Computed values

TaHf<sub>7</sub>N<sub>4</sub> (P3m1), +1.6% (0001) biaxial strain by AM05 -> theoretical electronic band gap 0.0 eV
Sn<sub>2</sub>Cd<sub>2</sub>SeTe<sub>3</sub> (R-3m) by r2SCAN -> theoretical electronic band gap 0.0 eV
C<sub>7</sub>H<sub>7</sub>IO<sub>4</sub> (P-1) by SevenNet-0+D3(BJ) (machine-learned potential) (remark: doubtful: it relaxed to a cell whose proportions differ from the given one's by over 8%; without LO-TO splitting) -> maximum zone-center phonon frequency (no LO-TO splitting) 3425 cm⁻¹
ordered Zr<sub>0.5</sub>Hf<sub>0.5</sub>Ga<sub>2</sub> (P6/mmm) by HSE06 -> DOS near E<sub>F</sub> (about ±0.2 eV) 0.134 states/eV per atom
Ti5Mo4Al (P4/mmm) by r2SCAN -> heat of formation -0.1 eV atom⁻¹
PbHgSe<sub>2</sub> (P4/mmm) by WC -> DOS near E<sub>F</sub> (about ±0.2 eV) 0.342 states/eV per atom
Bi<sub>3</sub>S<sub>3</sub>O<sub>2</sub> (I4/mmm), 3 GPa by r2SCAN+D3(BJ) -> cell volume per atom 20 Å3/atom [measured: Bi3S3O2 (I4/mmm) at ambient pressure: volume = 20.31 Å³/atom (diffraction)]
TaIr<sub>2</sub> (Cmmm), uniaxial strain ε = -1.5% along [100] by r2SCAN -> first-shell Ir bond distance (max.) 2.904 angstrom, average Poisson strain 0.518 %
Zr<sub>2</sub>Si (dizirconium silicide) (I4/mcm) by PBEsol -> cell volume per atom 19 Å3/atom [measured: volume = 19.29 Å³/atom (diffraction)]
NaLaNiCuAs<sub>2</sub> (P-6m2) by r2SCAN -> DOS near E<sub>F</sub> (about ±0.4 eV) 0.500 states/eV per atom
CsCrSO6 (P312), spins parallel by LDA -> cell volume per atom 14 Å3/atom
S (sulfur) (P3<sub>1</sub>21) by PET-MAD-S 1.6 (machine-learned potential) -> cell volume per atom 28 Å3/atom [measured: S (Fddd): volume = 25.78 Å³/atom (diffraction)]
LaPtGaO<sub>6</sub> (P312) by r2SCAN -> cell volume per atom 13 Å3/atom
InGa2 (I4/mmm) by HSE06 (remark: doubtful: it relaxed to a cell whose proportions differ from the given one's by over 8%) -> elastic stiffness coefficient c<sub>44</sub> 7.39 GPa
Ga<sub>3</sub>Al<sub>3</sub>P<sub>4</sub>N<sub>2</sub> (P3m1), -2.4% (11-20) biaxial strain by r2SCAN -> cell volume per atom 16 Å3/atom
InB<sub>3</sub>SbAs<sub>3</sub> (P1) by vdW-DF-cx (remark: doubtful: it includes the strain energy of another functional's geometry) -> heat of formation 0.3 eV atom⁻¹